Simulation summary

Compound & Space group & System & Functional & Result & lab value \\
\hline
chalcopyrite silver aluminium diselenide & I$\bar{4}$2d, tetragonal & - & vdW-DF2 & volume 27.3 Å³/atom & volume 23.83 Å³/atom (diffraction) \\
aluminium antimonide & F$\bar{4}$3m, cubic & structure relaxed with r2SCAN+rVV10 & G₀W₀@PBE & calculated band gap 1.84 eV & band gap 1.6 eV (300 K) \\
YSAG (yttrium scandium aluminium garnet) & - & structure from r2SCAN relaxation & r2SCANh & calculated least direct gap 5.86 eV & band gap 6.0 eV (garnet, 298 K) \\
rocksalt yttrium monosulphide & Fm$\bar{3}$m, cubic & - & r2SCAN+D3 & longitudinal speed of sound 5.95 km/s; transverse speed of sound 3.22 km/s; Debye temperature 367 K & longitudinal speed of sound 5.79 km/s (from the elastic constants, on a single crystal), transverse speed of sound 3.181 km/s (single crystal, isotropic average of ultrasonic single-crystal elastic constants), Debye temperature 370 K (from elastic constants, calculated from measured sound velocities, sound velocity) \\
zincblende boron monophosphide & F$\bar{4}$3m, cubic & - & rev-vdW-DF2 & volume 11.7 Å³/atom & volume 11.68 Å³/atom (diffraction) \\
Ba2TiGe2O8 & Cmm2 & - & RPBE & energy of formation -2.33 eV/atom & - \\
MgCu$_{2}$ Laves phase & - & - & AM05 & volume 14.0 Å³/atom & volume 14.42 Å³/atom (diffraction) \\
KTP-type KTA & - & - & B3LYP & lattice constant a 13.282 Å; lattice constant b 6.645 Å; lattice constant c 10.893 Å & a = 13.13, b = 6.581, c = 10.781 Å (diffraction, on the paper's own axes) \\
Ga$_{4}$SnSe$_{7}$ & Pc, monoclinic & - & MS2 & volume 27.0 Å³/atom & volume 26.25 Å³/atom (293 K, diffraction) \\
Pd$_{2}$HfIn & Fm$\bar{3}$m, cubic & - & rVV10 & net moment 0.00 μB/atom & - \\
spinel zinc chromite & - & - & r2SCAN+D3 & spin moment of Cr 2.40 μB & - \\
RuIn$_{3}$ & P4$_{2}$/mnm, tetragonal & - & vdW-DF2 & lattice constant a 7.313 Å; lattice constant c 7.654 Å & a = 6.995, c = 7.236 Å (powder X-ray diffraction) \\